DFT results

[r2SCAN meta-GGA] Y2PdIn8 [P4/mmm]: mean atomic volume = 23.8 A^3/atom
[r2SCAN meta-GGA] SnLa [Cmcm]: mean atomic volume = 32.3 A^3/atom
[r2SCAN meta-GGA] TaTiS3 [P2_1/m]: mean atomic volume = 17.7 A^3/atom
[r2SCAN meta-GGA] Rb2In2B2P4O16(OH)2 [P-1]: mean atomic volume = 12.4 A^3/atom
[r2SCAN meta-GGA] CuPd3Zr2 [P4mm]: mean atomic volume = 16.8 A^3/atom
[r2SCAN+rVV10] CsCdRuBr6 [C2]: mean atomic volume = 36.0 A^3/atom
[r2SCAN meta-GGA] IrFe3Nb2 [R-3m]: mean atomic volume = 14.3 A^3/atom
[r2SCAN+rVV10] CeTe4Br6 [C2/m]: mean atomic volume = 36.9 A^3/atom
[r2SCAN meta-GGA] Y8PtZn2 [C2/m]: mean atomic volume = 27.0 A^3/atom
[r2SCAN+rVV10] PuHBr2 [R3m]: mean atomic volume = 23.5 A^3/atom
[r2SCAN+rVV10] C9H13N3O4 [P-1]: mean atomic volume = 8.6 A^3/atom
[r2SCAN+U] KU2P3O12 [R-3c]: mean atomic volume = 16.9 A^3/atom
[r2SCAN meta-GGA] AlFe5 [C2/m]: mean atomic volume = 11.9 A^3/atom
[r2SCAN meta-GGA] Ca2Sr13 [P-1]: mean atomic volume = 54.8 A^3/atom
[r2SCAN meta-GGA] AlPO4 [P21]: mean atomic volume = 15.3 A^3/atom; vs experiment: AlPO4 (P3121): volume 12.89 Å³/atom (diffraction)
[r2SCAN meta-GGA] MoWB2 [I-4m2]: mean atomic volume = 10.3 A^3/atom
[r2SCAN+rVV10] ThCdBa2Te5 [Cmc2_1]: mean atomic volume = 36.8 A^3/atom
[r2SCAN meta-GGA] RbPdNp2S4 [Cmcm]: mean atomic volume = 24.7 A^3/atom
[r2SCAN meta-GGA] ScNiBaSe3 [C2/m]: mean atomic volume = 23.9 A^3/atom
[r2SCAN meta-GGA] Al2Cu4ZrSr [P-6m2]: mean atomic volume = 17.9 A^3/atom
[r2SCAN meta-GGA] HfMgSc2 [P4/mmm]: mean atomic volume = 23.4 A^3/atom
[r2SCAN meta-GGA] Ni8V2B [Immm]: mean atomic volume = 10.5 A^3/atom
[r2SCAN+U] YAcPuO6 [P-31c]: mean atomic volume = 16.6 A^3/atom
[r2SCAN meta-GGA] LaCuAuIn [F-43m]: mean atomic volume = 21.9 A^3/atom